First-principles data

crystal; symmetry; system; theory; atomic volume [Å³ per atom]; experiment
Ta₂NiIrPt₂Zn₂; C222; -1.6% biaxial strain in the (001) plane; SOGGA; 14.1; -
4H-silicon carbide; -; started as P63mc; DFT (LDA); 10.1; SiC (R3m): volume = 10.33 Å³/atom (diffraction)
LiMn₂IO₆; R3; -; r2SCAN+rVV10; 11.2; -
LaTi₂Zn₄; I4/mmm; -; PET-OMat-S (machine-learned potential); 18.3; -